Calculated properties

ordered PbS0.25Se0.75 [P4/mmm, #123] was studied in PET-OMat-S (machine-learned potential) (remark: without LO-TO splitting), where its highest optical phonon frequency at Γ equals 170 cm-1. Rb2LiRhBr6 [P-3m1, #164] was studied in DFT-PBEsol (remark: without LO-TO splitting), where its highest optical phonon frequency at Γ equals 291 cm-1. SrCuAsF [P4/nmm, #129] was studied in hybrid DFT (HSE06) (remark: without LO-TO splitting), where its highest optical phonon frequency at Γ equals 284 cm-1. Within PET-MAD-S 1.6 (machine-learned potential), ordered Ta0.5Nb0.5Si2 [Cm, #8] (remark: without LO-TO splitting) is found to have a highest optical phonon frequency at Γ of 405 cm-1. HfPtCuIn [F-43m] was studied in DFT (LDA) (remark: without LO-TO splitting), where its highest optical phonon frequency at Γ equals 159 cm-1. Hf2SnSe6 [P-3m1, #164] (+0.5% (0001) biaxial strain) was studied in rVV10 (remark: without LO-TO splitting), where its highest optical phonon frequency at Γ equals 242 cm-1. Within SevenNet-0 (machine-learned potential), Rh3Pt3Au2Zn4 [I4/mmm, #139] (ε = -2.4% along [001], all other strain components zero) (remark: without LO-TO splitting) is found to have a highest optical phonon frequency at Γ of 215 cm-1. Within DFT (r2SCAN), YNi2Ga2C [P4/mmm, #123] (remark: without LO-TO splitting) is found to have a highest optical phonon frequency at Γ of 372 cm-1. Within hybrid DFT (HSE06), GeSi8C [R3m, #160] (remark: without LO-TO splitting) is found to have a highest optical phonon frequency at Γ of 759 cm-1. Within DFT (r2SCAN), MgBeGe2As4 [I-4, #82] (constrained to the MgBeSn2As4 lattice) (remark: without LO-TO splitting) is found to have a highest optical phonon frequency at Γ of 395 cm-1. K2HgSnSSe3 [Cm, #8] was studied in DFT (r2SCAN) (remark: without LO-TO splitting), where its highest optical phonon frequency at Γ equals 308 cm-1. Pb3SnO6 [R-3, #148] (at a pressure of 3 GPa) was studied in DFT (LDA) (remark: without LO-TO splitting), where its highest optical phonon frequency at Γ equals 675 cm-1. Within DFT (r2SCAN), Cd6S2Te3Se [P1, #1] (remark: without LO-TO splitting) is found to have a highest optical phonon frequency at Γ of 264 cm-1. When CdS (F-43m) is measured, the highest zone-centre phonon is 246 cm⁻¹ (film, 4.1 nm, 100 K, in situ resonant Raman). zinc-blende CdS [F-43m] was studied in rev-vdW-DF2 (remark: without LO-TO splitting), where its highest optical phonon frequency at Γ equals 227 cm-1. MgZn5S2Te4 [P3m1, #156] was studied in DFT (r2SCAN) (remark: without LO-TO splitting), where its highest optical phonon frequency at Γ equals 323 cm-1. AlB2-type MgB2 (+3% shear, axes [1-100] and [11-20]) was studied in CHGNet 0.3.0 (machine-learned potential) (remark: without LO-TO splitting), where its highest optical phonon frequency at Γ equals 575 cm-1.